DFT results

At the PBEsol level, CdMn$_2$Te$_3$ (P3m1, no. 156) shows a mean density of states in a window of roughly ±0.4 eV centred on E$_F$ of 0.309 states/eV per atom and a maximum atom-resolved spin moment of 4.164 Bohr magnetons.
According to MACE-MPA-0 (machine-learned potential), yttrium monoaluminate (Cm, no. 8) has a volume per atom of 13 Å3/atom. When YAlO3 (P63/mmc) is measured, the volume is 12.34 Å³/atom (diffraction).
At the GW (G₀W₀@PBE) level, InAlPSb (Pmm2) (+4.5% shear strain between [010] and [100]) shows a calculated minimum vertical band gap of 0.564 eV.
At the PBE level, MgCdSn$_2$O$_6$ (R3, no. 146) (biaxial ε$_∥$ = -2%, (0001) plane) (remark: doubtful) shows a ΔE vs. the undeformed cell of 10.60 meV/atom.